Computed values

| Crystal | Symmetry | System | expt. | Theory | Remark | Result |
|---|---|---|---|---|---|---|
| monoclinic C2 Hf2 O2 Sn1 Ti1 | Pm | superlattice, 1/1 stacking | - | LAK | doubtful: it includes the strain energy of another functional's geometry | ΔEf -1.41 eV atom⁻¹ |
| CsSnClBr2 | Pmmm | - | - | r²SCAN | - | reciprocal of the direction-averaged inverse hole effective mass 0.364 m_e |
| CuPt-ordered GaAlAs2 | R3m | - | - | GFN1-xTB (tight binding) | - | atomic volume 22.8 Å³ per atom |
| C1 S1 Si1 Sn1 | - | 2D sheet, bilayer, 0° twist, Sn atop S | - | LAK | doubtful | work function 3.29 eV |
| C15 MgZn2 | Fd-3m | - | MgZn2 (P63/mmc): formation enthalpy = -32.7 kJ/mol (298 K, tin solution calorimetry) | vdW-DF2 | doubtful: it includes the strain energy of another functional's geometry | ΔEf -0.14 eV atom⁻¹ |
| Y2Ir2MgAl | Pmma | 1 + 1 superlattice | - | GGA-PBEsol | - | density of states within about 0.4 eV of the Fermi energy 0.620 states/eV per atom |
| hexagonal intermetallic CoFe | P-6m2 | - | - | GGA-PBEsol | - | ΔEf 0.09 eV atom⁻¹ |
| trigonal TiMoC (titanium molybdenum carbide) | P3m1 | - | - | GGA-PBEsol | - | atomic volume 12.3 Å³ per atom |
| orthorhombic C1 Pb1 Si1 Sn1 | Pmm2 | superlattice, 1/1 stacking | - | LDA | - | ΔEf 0.88 eV atom⁻¹ |
| YInCl2 (yttrium indium chloride) | - | 2D sheet, 180°-twisted bilayer, Cl-on-Cl stacking | - | LDA | doubtful | work function 4.82 eV |
| chalcopyrite magnesium germanium arsenide | - | - | - | GGA-PBE | - | atomic volume 25.9 Å³ per atom |
| rhombohedral Br3 Cd1 Cl3 Cs2 Pb1 | R-3m | superlattice, 2/2 stacking | - | GGA-PBE | doubtful: it includes the strain energy of another functional's geometry | ΔEf -1.56 eV atom⁻¹ |
| tetragonal ordered Cd0.25Mg0.25Zn0.5Se | P-42m | - | - | vdW-DF | - | reciprocal of the direction-averaged inverse hole effective mass 0.309 m_e |
| tetragonal ordered Zn0.5Cd0.5Te | P-4m2 | - | - | rSCAN | - | CBM effective mass 0.10 m_e |
| monoclinic ordered In0.25Ga0.25Al0.5As0.25P0.5Sb0.25 | Pm | superlattice, 1/1 stacking | - | LDA | doubtful: the gap is so narrow that the bands may be crossed or inverted | calculated E_gap 0.03 eV |
| monoclinic S4 Se4 Sn2 W1 Zr1 | P2 | superlattice, 2/2 stacking | - | LDA | - | atomic volume 23.1 Å³ per atom |